{"formula": "CdInNO", "sg": "Pmc2_1, no. 26", "xc": "mBJ", "calculated minimum vertical band gap [eV]": 0.247}
{"formula": "AgAuCl4", "sg": "C2/c", "case": "-1% biaxial strain in the (001) plane", "xc": "HSE06+D3(BJ)", "calculated minimum vertical band gap [eV]": 1.927, "strain-induced change in total energy [meV per atom]": 0.309, "average of the two in-plane principal stresses (tension taken as positive) [GPa]": -0.200}
{"formula": "barium lead sulfide (BaPb2S3)", "sg": "Immm, no. 71", "xc": "DFT-HSE06", "remark": "doubtful: it includes the strain energy of another functional's geometry", "enthalpy of formation [eV per atom]": -1.15}
{"formula": "SSeSn4Te2", "sg": "Pmm2, no. 25", "case": "with the lattice vectors of Pb4SSeTe2", "xc": "DFT-PBEsol", "calculated bandgap energy [eV]": 0.00}
{"formula": "Pb3SeSnTe3", "sg": "R3m, no. 160", "xc": "DFT-PBEsol", "remark": "doubtful: the gap is so narrow that the bands may be inverted", "average electron effective mass [m_0]": 0.11}
{"formula": "intermetallic WRuCu2", "sg": "I4/mmm, no. 139", "xc": "DFT (LDA)", "electronic density of states near the Fermi level (within about 0.2 eV) [states/eV per atom]": 0.556, "Fermi-surface average of v_F [10⁵ m/s]": 5.068}
{"formula": "intermetallic ScHfRh2", "sg": "Fm-3m, no. 225", "xc": "DFT-HSE06", "electronic density of states near the Fermi level (within about 0.2 eV) [states/eV per atom]": 0.648, "Fermi-surface average of v_F [10⁵ m/s]": 5.348}
{"formula": "Zn2HfO4", "sg": "C2/m", "xc": "r2SCAN+D3(BJ)-ATM", "minimum optical phonon frequency ω_min at the Γ point (imaginary modes negative) [cm⁻¹]": 87.75, "mean electronic dielectric constant ε_∞": 3.924, "directionally averaged long-wavelength refractive index": 1.981}
{"formula": "intermetallic Pt7Sn", "sg": "Fm-3m, no. 225", "xc": "DFT-HSE06", "electronic density of states near the Fermi level (within about 0.2 eV) [states/eV per atom]": 0.878}
{"formula": "iron gallium boride (Fe2GaB2)", "sg": "P2/m, no. 10", "xc": "DFT-PBEsol", "remark": "doubtful: it relaxed to a cell whose proportions differ from the given one's by over 8%", "calculated bandgap energy [eV]": 0.00}
{"formula": "F", "sg": "P6_3/m, no. 176", "xc": "HSE06+D3", "minimum optical phonon frequency ω_min at the Γ point (imaginary modes negative) [cm⁻¹]": -41.52}
{"formula": "Ag3S3TaTe", "sg": "R3m, no. 160", "xc": "BEEF-vdW", "hole eff. mass (directional harmonic avg.) [m_0]": 0.778}
{"formula": "TiTaRuAl", "sg": "Pmmm", "xc": "DFT (LDA)", "remark": "doubtful: it relaxed to a cell whose proportions differ from the given one's by over 8%", "calculated bandgap energy [eV]": 0.00}
{"formula": "Ge2Si3Sn", "sg": "I-4m2, no. 119", "case": "-1.2% strain applied along the [001] axis", "xc": "GFN1-xTB (tight binding)", "minimum optical phonon frequency ω_min at the Γ point (imaginary modes negative) [cm⁻¹]": 49.26}
{"formula": "intermetallic Sc2RuNi", "sg": "P4/mmm, no. 123", "xc": "WC", "remark": "doubtful", "Fermi-surface average of v_F [10⁵ m/s]": 3.810}
{"formula": "Ba2SnGe", "sg": "Amm2", "case": "+0.75% biaxial strain in the (001) plane", "xc": "DFT-PBEsol", "mean atomic volume [Å^3/atom]": 35.2}
{"formula": "Mg8SSeTe6", "sg": "Pm, no. 6", "xc": "SCAN+rVV10", "remark": "doubtful", "hole eff. mass (directional harmonic avg.) [m_0]": 0.593}
{"formula": "Sn3S3Se2Te", "sg": "R3", "xc": "rVV10", "mean atomic volume [Å^3/atom]": 26.4}
{"formula": "C2Hf3N2Zr", "sg": "P4mm, no. 99", "xc": "BEEF-vdW", "mean atomic volume [Å^3/atom]": 12.3}
{"formula": "NiO6SrTe", "sg": "P312, no. 149", "xc": "DFT (LDA)", "enthalpy of formation [eV per atom]": -1.77}
{"formula": "B19 IrW", "case": "-0.75% equibiaxial strain in (100)", "xc": "DFT-r2SCAN", "minimum optical phonon frequency ω_min at the Γ point (imaginary modes negative) [cm⁻¹]": 90.29}
{"formula": "BiMg4P2Rb", "sg": "P4/mmm, no. 123", "xc": "r2SCAN+D3(BJ)", "mean atomic volume [Å^3/atom]": 26.7}
{"formula": "niobium palladium silicide (NbPdSi)", "sg": "P6_3/mmc, no. 194", "xc": "DFT-HSE06", "electronic density of states near the Fermi level (within about 0.2 eV) [states/eV per atom]": 0.313, "arithmetic mean of the Voigt and Reuss shear moduli [GPa]": 71.23, "Young's modulus (Voigt–Reuss–Hill average) [GPa]": 191.8, "elastic modulus C11 [GPa]": 328.8, "elastic modulus C12 [GPa]": 188.8, "elastic modulus C13 [GPa]": 143.2}
{"formula": "β-As2Co2O7", "sg": "C2/m, no. 12", "case": "5 GPa", "xc": "HISS", "magnetization M [μB per atom]": 0.55}
{"formula": "GaAlPAs", "sg": "R3m", "case": "-2% uniaxial strain along [0001]", "xc": "SCAN0", "calculated bandgap energy [eV]": 2.84}
{"formula": "francium bromide (FrBr2)", "sg": "C2/m, no. 12", "xc": "DFT-r2SCAN", "calculated minimum vertical band gap [eV]": 2.235}
{"formula": "VPtGe", "sg": "P21/m", "case": "+4.5% biaxial strain in the (100) plane, other dimensions held", "xc": "DFT-r2SCAN", "electronic density of states near the Fermi level (within about 0.2 eV) [states/eV per atom]": 0.599, "average of the two in-plane principal stresses (tension taken as positive) [GPa]": 15.30}
{"formula": "BrHIn", "sg": "Immm, no. 71", "xc": "DFT-HSE06", "calculated bandgap energy [eV]": 2.00}
{"formula": "tungsten nitride (WN2)", "sg": "P-6m2, no. 187", "case": "+2.4% equibiaxial strain in (10-10)", "experiment": "unstrained WN2 (R-3m): volume 13.18 Å³/atom (diffraction)", "xc": "WC", "mean atomic volume [Å^3/atom]": 9.8}
{"formula": "Mg2CdZnSe2S2", "sg": "C2", "xc": "PBEsol+D3", "remark": "doubtful: it includes the strain energy of another functional's geometry", "ΔE_mix vs. I-42m Mg2CdZnSe4 and I-42m Mg2CdZnS4 [meV per atom]": 3.105}
{"formula": "CdMg3SSeTe2", "sg": "Cm, no. 8", "case": "2 GPa", "xc": "DFT-PBEsol", "total (electronic + ionic) dielectric constant": 8.2}
{"formula": "Mo7Rh", "sg": "P4/mmm", "xc": "MACE-MPA-0 (machine-learned potential)", "enthalpy of formation [eV per atom]": 0.08}